{"formula": "AuRhF4", "sg": "Cmmm", "case": "on the lattice of AgRhF4", "xc": "rVV10", "calculated bandgap [eV]": 0.00}
{"formula": "GaScMg3O6", "sg": "R3m", "xc": "SOGGA", "me* [mₑ]": 0.46}
{"formula": "TlBi2O4F", "sg": "C2/m", "xc": "SevenNet-0 (machine-learned potential)", "V/N [A^3/atom]": 15.1}
{"formula": "CoCu2Ba2O2S2", "sg": "I4/mmm", "xc": "hybrid DFT (HSE06)", "maximum spin magnetic moment on a single atom [Bohr magnetons]": 2.430, "lab value": "ordered moment = 4.45 μB (for Co, powder neutron diffraction)"}
{"formula": "ScAsSe", "sg": "I4/mmm", "xc": "SOGGA11", "remark": "without LO-TO splitting", "top zone-centre optical mode [cm-1]": 234}
{"formula": "Sn5PbS6", "sg": "C2/m", "xc": "DFT (LDA)", "remark": "doubtful: it includes the strain energy of another functional's geometry", "heat of formation [eV atom⁻¹]": -0.52}
{"formula": "Zn4Cd3Te7", "sg": "R3m", "xc": "DFT (PBEsol)", "V/N [A^3/atom]": 30.5}
{"formula": "Rh3Sc2Y", "sg": "P4/mmm", "xc": "DFT (PBEsol)", "resistivity ρ at 300 K [μΩ·cm]": 5.5}